{"compound": "CaF2", "space_group": "Fm-3m", "method": "PBE+D3", "conduction-band effective mass [m_e]": 0.55}
{"compound": "ordered Sc0.5Ga0.5N", "space_group": "R-3m", "method": "DFT-PBE", "conduction-band effective mass [m_e]": 0.50}
{"compound": "TaO", "space_group": "Pm-3m", "method": "DFT (LDA)", "density of states within about 0.2 eV of the Fermi energy [states/eV per atom]": 0.302}
{"compound": "Ni3CuIn2", "space_group": "P-6m2", "system": "on the lattice of Ni3AgIn2", "method": "DFT-PBEsol", "ρλ figure of merit for c-axis transport [10⁻¹⁶ Ω m²]": 10.72}
{"compound": "quartz (SiO2)", "space_group": "P3121", "system": "(0001)-plane biaxial strain: +2.4%", "method": "HSE06@PBE", "calculated energy gap [eV]": 7.54, "experiment": "unstrained SiO2 (hexagonal, P3121): band gap = 8.9 eV (direct)"}
{"compound": "rocksalt BaSe", "space_group": "Fm-3m", "system": "(001)-plane biaxial strain: +0.5%", "method": "GW (G0W0@PBE)", "calculated energy gap [eV]": 3.03, "experiment": "unstrained BaSe (Fm-3m): band gap = 3.7 eV"}
{"compound": "Ca3Al2Si2", "space_group": "Immm", "method": "DFT-PBEsol", "remark": "without LO-TO splitting", "top zone-centre optical mode [1/cm]": 426}
{"compound": "TlI", "space_group": "Cmcm", "method": "revPBE", "V/N [Å3/atom]": 44.4, "experiment": "volume = 38.86 Å³/atom (diffraction)"}
{"compound": "HgMg2S3", "space_group": "P3m1", "method": "PET-OMAD-S (machine-learned potential)", "Hill-averaged shear modulus GH [GPa]": 16.03, "Hill Young's modulus EH [GPa]": 43.96, "c11 [GPa]": 83.65, "c12 [GPa]": 46.79, "c13 [GPa]": 40.94, "c33 [GPa]": 86.26}
{"compound": "zinc-blende ZnS", "space_group": "F-43m", "system": "+2.4% biaxial strain in the (001) plane", "method": "SevenNet-l3i5 (machine-learned potential)", "E(ε) − E(0) [meV/atom]": 5.568, "mean in-plane stress σ∥ (positive = tensile) [GPa]": 1.810}
{"compound": "YGaN2", "space_group": "P-4m2", "system": "at 5 GPa", "method": "PET-MAD-S 1.6 (machine-learned potential)", "V/N [Å3/atom]": 14.1}
{"compound": "Ta4As3P", "space_group": "C2", "method": "DFT-PBEsol", "formation energy [eV/atom]": -0.69}
{"compound": "SrSe", "space_group": "Fm-3m", "system": "in the unit cell of SrS", "method": "GW (G0W0@PBE)", "calculated Eg (direct) [eV]": 3.792, "experiment": "unstrained SrSe (NaCl structure, Fm-3m): smallest direct gap = 4.47 eV (2 K, at X)"}
{"compound": "LiBaSb", "space_group": "P63/mmc", "method": "MS2", "V/N [Å3/atom]": 31.5, "experiment": "volume = 31.22 Å³/atom (293 K, diffraction)"}
{"compound": "B3 BeSe", "method": "PET-OMAD-S (machine-learned potential)", "κl,avg (300 K) [W/mK]": 111.8, "orientation-averaged phonon thermal conductivity at 300 K for isotopically pure material [W/mK]": 250.8}
{"compound": "α-Pt2Si", "method": "DFT-PBE", "V/N [Å3/atom]": 15.8, "experiment": "volume = 15.49 Å³/atom (diffraction)"}
{"compound": "normal spinel Mg2TiO4", "space_group": "Fd-3m", "method": "DFT-PBEsol", "frequency of the lowest Γ-point optical mode (negative values denote imaginary frequencies) [1/cm]": 197.0, "κl,avg (300 K) [W/mK]": 25.39, "orientation-averaged phonon thermal conductivity at 300 K for isotopically pure material [W/mK]": 25.93}
{"compound": "NbO", "space_group": "Pm-3m", "method": "MS2", "density of states within about 0.2 eV of the Fermi energy [states/eV per atom]": 0.366}
{"compound": "LiAgIn2Te4", "space_group": "I-4", "method": "PET-OMAD-S (machine-learned potential)", "incompressibility [GPa]": 33}
{"compound": "CsCl-type LiAg", "space_group": "Pm-3m", "system": "-1% biaxial strain in the (110) plane", "method": "DFT (LDA)", "calculated energy gap [eV]": 0.00}
{"compound": "zinc-blende AlAs", "space_group": "F-43m", "system": "+0.8% biaxial strain in the (111) plane", "method": "PBE+D3", "calculated energy gap [eV]": 1.42, "experiment": "unstrained AlAs (cubic, F-43m): band gap = 2.16 eV (indirect)"}
{"compound": "fcc Ag", "system": "at 1.5 gigapascals", "method": "DFT-PBEsol", "V/N [Å3/atom]": 16.4, "experiment": "Ag (Fm-3m) at ambient pressure: volume = 17.05 Å³/atom (293 K, diffraction)"}
{"compound": "wurtzite Si0.5Ge0.5", "system": "(0001)-plane biaxial strain: +3.6%", "method": "Tersoff (force field)", "E(ε) − E(0) [meV/atom]": 32.35, "mean in-plane stress σ∥ (positive = tensile) [GPa]": 6.386}
{"compound": "V3HfCN3", "space_group": "P4mm", "method": "SevenNet-0 (machine-learned potential)", "V/N [Å3/atom]": 9.8}
{"compound": "NaNCO", "space_group": "R3m", "system": "at 4 gigapascals", "method": "PET-OMat-S (machine-learned potential)", "V/N [Å3/atom]": 13.1, "experiment": "NaNCO (R3m) at ambient pressure: volume = 13.93 Å³/atom (diffraction)"}
{"compound": "fluorite-type NbH2", "space_group": "Fm-3m", "system": "uniaxial [001] strain of +2.4%, laterally clamped", "method": "PET-OMat-S (machine-learned potential)", "remark": "without LO-TO splitting", "top zone-centre optical mode [1/cm]": 1264}
{"compound": "AlBN2", "space_group": "P-4m2", "system": "+1% biaxial strain in the (110) plane", "method": "DFT-PBEsol", "calculated energy gap [eV]": 2.94}
{"compound": "NiAs-type VP", "space_group": "P63/mmc", "method": "DFT-PBEsol", "density of states within about 0.2 eV of the Fermi energy [states/eV per atom]": 0.600, "Drude plasma energy ħω_p averaged over directions [eV]": 3.206, "ab-plane unscreened plasma frequency [eV]": 2.933, "Drude plasma frequency for light polarized along c [eV]": 3.690, "(ρλ)_avg over directions [10⁻¹⁶ Ω m²]": 14.51, "ρλ figure of merit for basal-plane transport [10⁻¹⁶ Ω m²]": 15.58}
{"compound": "B4 MgSe", "system": "at 4.5 gigapascals", "method": "PET-OMat-S (machine-learned potential)", "κl,avg (300 K) [W/mK]": 10.62, "300 K lattice thermal conductivity (LTC) transverse to the c axis [W/mK]": 9.947, "lattice thermal conductivity κL along c at 300 K [W/mK]": 11.96, "orientation-averaged phonon thermal conductivity at 300 K for isotopically pure material [W/mK]": 11.14}
{"compound": "Li3AuO", "space_group": "Pm-3m", "method": "DFT-PBEsol", "Hill-averaged shear modulus GH [GPa]": 36.38, "Hill Young's modulus EH [GPa]": 90.05, "c11 [GPa]": 93.83, "c12 [GPa]": 38.89, "c44 [GPa]": 43.91}
{"compound": "graphite (C)", "space_group": "P63/mmc", "system": "(0001)-plane biaxial strain: +1.2%", "method": "GFN1-xTB (tight binding)", "V/N [Å3/atom]": 8.7, "experiment": "unstrained C (P63/mmc): volume = 8.82 Å³/atom (diffraction)"}
{"compound": "CaPd5", "space_group": "P6/mmm", "method": "DFT (LDA)", "V/N [Å3/atom]": 16.9, "experiment": "volume = 16.15 Å³/atom (diffraction)"}